Simulation summary

Calculations on Na3CoP2O8 (C2/c) with r2SCAN meta-GGA yield a largest spin moment on one atom of 3.100 μB.
With HSE06 hybrid DFT, we obtain for wurtzite GaN a calculated band gap of 2.98 eV. Experimentally, it has a band gap of 3.4 eV (bulk).
Calculations on Hf2ZrS5Se (P3m1) (+0.75% biaxial strain in the (0001) plane) with r2SCAN+D3(BJ) yield a strain normal to the (0001) plane of -0.319 %.
With DFT (PBE), we obtain for Al$_2$RhCo (P4/mmm) (lattice fixed to that of CoNiAl$_2$) a magnetic moment of 0.06 μB/atom.
Calculations on rock-salt HfN with DFT (PBEsol) (remark: doubtful; without LO-TO splitting) yield a highest zone-center phonon of 503 cm-1.
Calculations on In$_2$Pt (Fm$\bar{3}$m) ((001) plane strained biaxially by +2%) with DFT (PBE) yield a volume of 22.9 Å³/atom. Experimentally, unstrained In2Pt (Fm-3m) has a volume of 21.37 Å³/atom (diffraction).
Calculations on cubic perovskite HfSnO$_3$ (6 GPa) with DFT (PBE) yield a volume of 13.9 Å³/atom.
Calculations on a nanosheet of Ga$_6$TeSe$_2$S$_3$ (-1.6% uniaxial strain along the shortest lattice vector) with r2SCAN meta-GGA yield a hole mass (harmonic mean over directions) of 0.266 m_e, an energy relative to the unstrained cell of 1.975 meV/atom and a uniaxial stress, positive in tension of -1.250 N/m.
Calculations on MoTiN (I4$_1$md) (-1.2% [100] uniaxial strain) with DFT (PBEsol) yield a volume of 11.8 Å³/atom.
With PW91, we obtain for CoOs (Pm$\bar{3}$m) (lattice fixed to that of FeCo) a density of states within about 0.2 eV of the Fermi level of 1.517 states/eV per atom, a mean Fermi velocity of 3.291 10⁵ m/s, a spin polarisation near the Fermi level of -57.50 % and a largest spin moment on one atom of 0.998 μB.
Calculations on Mo$_2$NbSe$_4$ (C2/m) with DFT (PBE) yield a volume of 19.4 Å³/atom.
With MACE-MPA-0 (machine-learned potential), we obtain for MnP-type NiGe ((010) biaxial strain, ε$_∥$ = -3%, ε$_⊥$ = 0) an energy relative to the unstrained cell of 23.91 meV/atom and a mean in-plane stress, positive in tension of -10.06 GPa.
With PBE+D3(BJ), we obtain for SbInSeTe$_2$ (R3m) a density of 6.530 g/cm³, a mean distance to the nearest neighbour of 2.931 Å, a lattice constant a of 4.183 Å, a lattice constant c of 28.73 Å and a mean distance from the In site to its 6 nearest neighbours of 2.913 Å.
Calculations on SnGe$_9$ (Imm2) with AM05 yield a density of states within about 0.2 eV of the Fermi level of 0.045 states/eV per atom.
With MACE-MPA-0 (machine-learned potential), we obtain for Zn$_3$CuO$_4$ (P3m1) a shear modulus (Hill average) of 31.04 GPa, a Young's modulus (Hill average) of 86.18 GPa, an elastic constant C11 of 178.2 GPa, an elastic constant C12 of 116.6 GPa, an elastic constant C13 of 95.65 GPa and an elastic constant C33 of 183.4 GPa.
Calculations on β-K2CO3 (C2/c) (+1% uniaxial strain along [010]) with r2SCAN meta-GGA yield a lattice constant a of 5.581 Å, a lattice constant b of 10.15 Å, a lattice constant c of 6.712 Å, a density of 2.460 g/cm³, a mean distance to the nearest neighbour of 1.773 Å and a shortest distance from O to its first shell of neighbours of 1.297 Å. In the lab, unstrained K2CO3 (P21/c) shows a density of 2.43 g/cm³ (298 K).
Calculations on SnCu$_2$MgTe$_4$ (I$\bar{4}$) (-1.5% [001] uniaxial strain) with PBE+U (remark: doubtful: the gap is so narrow that the bands may be crossed or inverted) yield a calculated smallest direct gap of 0.185 eV.
Calculations on SnBi2Te4 (I-4m2) with DFT (PBEsol) yield a volume of 34.2 Å³/atom.
With HSE06@PBE, we obtain for SnSi$_3$O$_8$ (C2/m) ((010) plane strained biaxially by +1%) a calculated smallest direct gap of 5.248 eV.
With DFT (PBE), we obtain for Sn$_3$SiO$_8$ (Cmmm) a volume of 11.5 Å³/atom.
With GW (G0W0 from PBE), we obtain for ZnMg$_2$O$_3$ (P$\bar{3}$m1) ((0001) plane strained biaxially by -2%) a calculated smallest direct gap of 5.832 eV.
Calculations on CuLi$_2$ClBr$_2$ (P3m1) with PBE+D3(BJ) yield a lattice constant a of 3.744 Å, a lattice constant c of 8.993 Å, a density of 4.148 g/cm³ and a mean distance to the nearest neighbour of 2.594 Å.
With PET-OMAD-S (machine-learned potential), we obtain for Zr$_2$Ag (I4/mmm) a lowest optical phonon at the zone centre (negative if imaginary) of 114.0 cm⁻¹.
Calculations on Nb$_3$ZrO$_8$ (C222) with MACE-MPA-0 (machine-learned potential) yield a formation energy of -2.79 eV/atom.